Computed values

rhombohedral CuGaLaNi [R3m], (11-20)-oriented surface, 4.2 Å film by r2SCAN meta-GGA -> density of states within about 0.2 eV of the Fermi level 0.971 states/eV per atom
Sr2PdO4 [Pbam] by DFT (PBEsol) -> lowest optical phonon at the zone centre (negative if imaginary) 74.91 cm⁻¹
tetragonal Rh<sub>2</sub>W [I4<sub>1</sub>/amd] by DFT-LDA -> density of states within about 0.4 eV of the Fermi level 0.795 states/eV per atom
tetragonal Al<sub>2</sub>NiPt<sub>5</sub> [I4/mmm] by DFT (PBEsol) -> density of states within about 0.4 eV of the Fermi level 0.681 states/eV per atom, spin polarisation near the Fermi level -7.41 %, shear modulus (Hill average) 105.8 GPa, Young's modulus (Hill average) 277.2 GPa, highest zone-centre vibration of the computed cell 259.9 cm⁻¹, largest spin moment on one atom 0.314 μB
orthorhombic AlY<sub>4</sub>Zn<sub>3</sub> [Pmmm], neutral V<sub>Al</sub>, 32-atom cell, from the pure elements by DFT (PBEsol) -> defect formation energy 1.54 eV
tetragonal PdTa<sub>5</sub> [P4/mmm] by PET-OMAD-S (machine-learned potential) -> volume 17.2 Å³ per atom
wolframite-type MgMoO<sub>4</sub>, (110)-oriented surface, 3.6 Å film by r2SCAN meta-GGA -> ionization potential 7.25 eV
rhombohedral Li<sub>4</sub>N<sub>2</sub>Zn [R-3m], neutral V<sub>N</sub>, 28-atom cell by HSE06 hybrid DFT (remark: doubtful) -> net spin moment of the cell 0.250 μB, largest spin moment on one atom 0.011 μB
rhombohedral MoPd<sub>4</sub> [R-3m], (10-11)-oriented surface, 7.1 Å film by r2SCAN meta-GGA -> surface energy 1.98 J/m²
orthorhombic ordered Hf<sub>0.5</sub>Ti<sub>0.5</sub>Te<sub>2</sub> [Imma] by PET-OMAD-S (machine-learned potential) -> volume 27.7 Å³ per atom
trigonal AuBi<sub>2</sub>Ni [P-3m1], (10-10)-oriented surface, 7.5 Å film by r²SCAN+rVV10 -> work function 4.39 eV
hexagonal Ag<sub>3</sub>AsCa<sub>3</sub>Sb<sub>2</sub> [P-62m], (10-10)-oriented surface, 6.3 Å film by SCAN+rVV10 -> work function 3.28 eV
rhombohedral CrF<sub>6</sub>Tl [R-3], neutral Xe<sub>i</sub>, 32-atom cell, from the pure elements by r2SCAN meta-GGA -> defect formation energy 3.98 eV
PbFCl-type ClGdO, (100)-oriented surface, 5.8 Å film by HSE03 -> ionization potential 6.20 eV
Hf5ZrTi2N4 [P1], F substituting for N (next to 3 Hf, 2 Ti and 1 Zr), 1 in 12 by DFT (PBEsol) -> density of states within about 0.4 eV of the Fermi level 0.485 states/eV per atom
trigonal Cl<sub>6</sub>IrKNi [P312] by r2SCAN meta-GGA -> largest spin moment on one atom 1.564 μB
hexagonal Pd2Ge [P-62m], Pb substituting for Pd (11-fold site), 5.56% Pb by r²SCAN+SOC -> density of states within about 0.4 eV of the Fermi level 0.249 states/eV per atom
monoclinic Ag<sub>2</sub>InSr<sub>2</sub> [C2/c], (010)-oriented surface, 9.1 Å film by DFT (PBEsol) -> density of states within about 0.2 eV of the Fermi level 0.640 states/eV per atom
orthorhombic perovskite BaO<sub>3</sub>Ti, Rb<sub>Ba</sub>, 1 in 8 by HSE06 hybrid DFT -> calculated gap between filled and empty levels 0.000 eV
orthorhombic CoNi<sub>3</sub> [Imm2] by HSE06 hybrid DFT (remark: doubtful: the run may have ended in a false, metastable or unconverged electronic or spin state) -> net moment 1.09 μB per atom [measured: CoNi3 (alloy, Fm-3m): saturation moment per atom = 0.9625 μB (magnetic induction)]
rhombohedral Ga<sub>4</sub>HgP<sub>4</sub>Se [R3m] by r²SCAN+SOC -> mean electron mass 0.10 electron masses
LaSc<sub>5</sub>Zn<sub>4</sub>, thin (101)-oriented layer, about 10 Å thick (on the ordered crystal's own axes), with Hf for the outermost Sc by HISS -> work function 3.72 eV
ZrRhCuIn [F-43m] by WC -> density of states within about 0.2 eV of the Fermi level 0.725 states/eV per atom, mean Fermi velocity 3.495 10⁵ m/s
Ca2Pd6Sn [P-3m1], (0001) surface, 11.9 Å film by HSE06 hybrid DFT -> work function 4.42 eV